- tetragonal ScSiTi (P4/nmm): optPBE-vdW calculated band gap 0.00 eV
- trigonal ordered Cd0.625Zn0.375Se (P3m1), neutral Cd_Zn (site 3 of 3), 48 atoms per supercell, pure elements as reference: GGA-PBEsol defect formation energy 0.05 eV
- ZnSe (R3m): HSE calculated smallest direct gap 2.353 eV; vs expt.: ZnSe (F-43m): band gap 2.69 eV (free-exciton photoluminescence at room temperature)
- rhombohedral Cs3F6Ga (R-3), (11-20) slab, thickness t = 6.7 Å: r²SCAN electron affinity 0.93 eV
- monoclinic F4HgNa2 (C2/m): HSE calculated band gap 4.31 eV
- Hf2MoZn2 (Cmmm), W substituting for Mo, 1 in 7: HSE density of states within about 0.4 eV of the Fermi level 0.520 states/eV per atom
- BaPd2Sn2 (P4/nmm): r2SCAN+D3(BJ)-ATM density of states within about 0.2 eV of the Fermi level 0.534 states/eV per atom
- S2Se2TaW, Sb_Se (next to 1 Ta and 2 W) in a sheet, on 1 of 12 sublattice sites: r²SCAN density of states within about 0.4 eV of the Fermi level 0.390 states/eV per atom
- orthorhombic Ni3Sr2 (Cmce), (110) slab, thickness t = 4.5 Å: HSE density of states within about 0.4 eV of the Fermi level 0.681 states/eV per atom
- cubic F6K2Mn (Fm-3m), Cs_K, on 1 of 8 sublattice sites: SOGGA11 (remark: doubtful: it includes the strain energy of another functional's geometry) substitution energy 0.00 eV
- monoclinic CGa2La2Ru2 (C2/m): GGA-PBEsol volume 19.1 Å³/atom
- tetragonal Au2Sn2Sr (P4/nmm): rMS-RPBEl (remark: doubtful: it includes the strain energy of another functional's geometry) energy of formation -0.63 eV/atom
- monoclinic MgScZn3 (P2_1/m): HSEsol density of states within about 0.4 eV of the Fermi level 0.382 states/eV per atom
- HfTi5Nb2N8 (I4/mmm): HSE density of states within about 0.4 eV of the Fermi level 0.365 states/eV per atom
- monoclinic BaFe2O14Si4Sr2 (C2): HSE net moment 0.43 μB/atom
- triclinic Cd2Cu4SeSi2Te7 (P1): r²SCAN density 5.662 g/cm³, mean distance to the nearest neighbour 2.530 Å, lattice constant a 7.390 Å, lattice constant b 7.407 Å, lattice constant c 8.517 Å, mean distance from Te to its 4 nearest neighbours 2.643 Å